K2Li4BiSb (Pmm2, no. 25) | r2SCAN+SOC | ΔHf -0.64 eV/atom
TiCu3In4 (P4/mmm, no. 123) | HSE06 | volume per atom 17.7 Å³ per atom
IrB2 (Pmmn, no. 59) | RPA@r2SCAN | ΔHf -0.04 eV/atom
As4S5 (P2_1, no. 4), on the lattice of P4S5 | DD-RSH-CAM | computed minimum vertical band gap 2.706 eV
ordered Ag2AuTa0.5Nb0.5S4 (P-4m2, no. 115), -3% biaxial strain in the (001) plane | SevenNet-0+D3(BJ) (machine-learned potential) (remark: without LO-TO splitting) | highest-frequency Γ mode without LO–TO splitting 361 cm-1
Sr2Cu3Sn (R-3m, no. 166) | HSE06 | volume per atom 22.4 Å³ per atom
V5Pb (Cmmm, no. 65) | PBEsol | K0 173 GPa
MgScPtRh (F-43m, no. 216) | r2SCAN | ΔHf -1.02 eV/atom
Sc2S2Te (Immm, no. 71) | PBEsol (remark: doubtful) | average high-frequency dielectric constant 11.25 | static refractive index n(0) averaged over directions 3.353
Nb4ZnC2S (P-6m2, no. 187) | r2SCAN | volume per atom 14.1 Å³ per atom
Fe3Si (Fm-3m, no. 225), -3.6% uniaxial strain along [110], other dimensions held | rMS-RPBEl | electronic density of states near the Fermi level (within about 0.2 eV) 0.812 states/eV per atom | mean magnitude of the group velocity on the Fermi surface 2.226 10⁵ m/s | spin polarisation in the vicinity of the Fermi level 12.49 % | highest spin moment of any atom 2.514 μ_B | uniaxial stress (tension positive) -17.16 GPa; vs measured: unstrained Fe3Si (Fm-3m): ordered moment 2.4 μB (for Fe)
K3InBr4 (I4/mmm, no. 139), +2.4% biaxial strain in the (001) plane | r2SCAN | lattice parameter a 6.767 angstrom | unit cell dimension c 13.16 angstrom | density 3.041 g/cm^3 | avg. NN distance rNN 3.287 angstrom | smallest first-neighbour distance of indium 3.303 angstrom | maximum first-shell In–neighbour separation r_max 3.383 angstrom
CaAuSb (P6_3mc, no. 186), +1.2% uniaxial strain along [1-100] | optB86b-vdW | electronic density of states near the Fermi level (within about 0.2 eV) 0.074 states/eV per atom
Ru3Zn (P-6m2, no. 187), +1% biaxial strain in the (10-10) plane | HISS | computed VBM–CBM gap 0.00 eV
CsKGaCl5 (Imm2, no. 44) | PBEsol | conduction-band effective mass 0.62 m₀
Cd5Se2Te3 (R3m) | r2SCAN (remark: without LO-TO splitting) | highest-frequency Γ mode without LO–TO splitting 187 cm-1
IrAl3 (P-3m1, no. 164) | vdW-DF-cx (remark: doubtful) | mean magnitude of the group velocity on the Fermi surface 5.662 10⁵ m/s
MnGaGe (P4/nmm, no. 129), -0.8% uniaxial strain along [100] | HSE06 | magnetic moment per atom 1.26 μB/atom; vs measured: unstrained MnGaGe (Cu2Sb type, P4/nmm): saturation moment per atom 0.553 μB
KLuO2 (P6_3/mmc, no. 194) | r2SCAN | directionally averaged lattice thermal conductivity κL at room temperature 11.43 W/(m·K) | phonon thermal conductivity κph in the plane normal to c at room temperature 14.81 W/(m·K) | lattice thermal conductivity κL along c at room temperature 4.688 W/(m·K) | mean phonon thermal conductivity κph at room temperature, excluding phonon-isotope scattering 11.52 W/(m·K)
Hf3SSe5 (R3) | HSE06+D3(BJ) | computed VBM–CBM gap 1.27 eV
MgPt5As (P4/mmm) | PBEsol+SOC | computed VBM–CBM gap 0.00 eV
In4Ga3N7 (R3m) | PET-OMAD-S (machine-learned potential) | ΔHf -0.20 eV/atom
ordered Si0.5Ge0.5 (Fmmm, no. 69), at 1 GPa | BEEF-vdW (remark: doubtful: the gap is so narrow that the bands may be crossed or inverted) | computed minimum vertical band gap 0.280 eV
K4BaSnSe2Te2 (Pm) | HSE06 | computed minimum vertical band gap 1.837 eV